According to PBEsol+DMFT, Cr7Ni (space group Im-3m, cubic) has a calculated energy band gap of 0.0 eV.
At the r2SCAN level, Mo4AlSn (space group I422) shows a calculated energy band gap of 0.0 eV.
At the HSE06 level, CaRhO6Br (space group P312) (-1.2% biaxial strain in the (0001) plane) (remark: doubtful: two programs disagree under PBEsol) shows a calculated energy band gap of 2.7 eV.
According to HISS+SOC, Sc6Zr3SO2 (space group C2/m, monoclinic) (+2.25% shear strain between [001] and [010]) has a calculated energy band gap of 0.0 eV.
At the PBEsol level, HgCdSeTe (space group Pmn21) shows a calculated energy band gap of 0.0 eV.
According to optB88-vdW, C2H3N (space group P2_1/c, monoclinic) (at 1.5 GPa) has a calculated energy band gap of 6.4 eV.
At the HSE06 level, B2 ScAs shows a calculated energy band gap of 0.0 eV. Experiment gives ScAs (Fm-3m) a band gap of 0 eV (metallic, no gap).
According to HISS, Sc2HfZr3Zn6 (space group I4mm) (+2% biaxial strain in the (001) plane, other dimensions held) has a calculated energy band gap of 0.0 eV.